Crystal & Space group & experiment & Functional & Cell volume per atom [Å^3/atom] \\
\hline
Ba₂SrTeO₆ & R3̄ & - & DFT-r2SCAN & 15.9 \\
LiCa₄B₃N₆ & Im3̄m & volume 12.86 Å³/atom (diffraction) & DFT-r2SCAN & 12.7 \\